DFT (PBE) gives MgNiPBr in Pmm2 a computed band gap of 0.0 eV. GLLB-SC predicts that ordered Sn0.25Ge0.25Si0.5O2 in P3 (biaxially strained by +2.4% in the (0001) plane) has a mean electron mass of 0.75 electron masses. DFT (PBE) gives Fe5Co2Ni3 in P2/m (+1% strain applied along the [010] axis) a density of states within about 0.2 eV of the Fermi level of 0.942 states/eV per atom, a spin polarisation near the Fermi level of -44.89 % and a largest spin moment on one atom of 2.579 μB. DFT (PBE) gives Ti2CAl in R-3m (at 2 GPa) a density of states within about 0.2 eV of the Fermi level of 0.367 states/eV per atom and a mean Fermi velocity of 3.794 10⁵ m/s. DFT (PBEsol) gives a 2D form of InSbS3 (at the lattice parameters of InSbSe3) a mean distance to the nearest neighbour of 2.662 Å, a height between the outermost atoms of 5.860 Å and a mean distance from the S site to its first shell of neighbours of 2.737 Å. DFT (PBEsol) gives CuSe (cupric selenide) in Cmcm (under biaxial strain of +1.6% in the (001) plane, other dimensions fixed) a density of states within about 0.4 eV of the Fermi level of 0.385 states/eV per atom and an energy relative to the unstrained cell of 5.256 meV/atom. DFT (PBEsol) predicts that beta-Ge3N4 in P63/m (-1.5% uniaxial strain along [0001]) has an energy relative to the unstrained cell of 3.554 meV/atom and a uniaxial stress, positive in tension of -5.730 GPa. As measured, GaPO4 (P3121) has a volume of 12.60 Å³/atom (173 K, diffraction). DFT (PBE) gives α-GaPO4 in P3121 a volume of 14 Å³ per atom. r²SCAN+rVV10 predicts that FeSe in P4/nmm (remark: doubtful) has a density of states within about 0.2 eV of the Fermi level of 0.726 states/eV per atom and a mean Fermi velocity of 2.470 10⁵ m/s. DFT (PBE) predicts that OsNi2Si in Fm-3m has a density of states within about 0.2 eV of the Fermi level of 1.042 states/eV per atom and a mean Fermi velocity of 2.089 10⁵ m/s. DFT (PBE) gives ordered CuS0.5Se0.5 in P3m1 (pressure: 5 GPa) a change in volume of -5.843 %. DFT (PBEsol) predicts that Al4SbAs3 in P-43m has a volume of 24 Å³ per atom.